Calculated properties

Formula, Space group, measured, Functional, Remark, Formation energy [eV/atom]
HfPd, P4/nmm, HfPd (Cmcm): formation enthalpy = -134.8 kJ/mol (high-temperature mixing calorimetry at 1400 K), rev-vdW-DF2, -, -0.64
Ge₆S₅, C2/m, -, HSE, doubtful: it includes the strain energy of another functional's geometry, 0.06
Mg₂ZrNi₄Ge, P4/mmm, -, GGA-PBEsol, -, -0.26
FeCoPI, Pmm2, -, PET-OMat-S (machine-learned potential), doubtful: it includes the strain energy of another functional's geometry, -0.04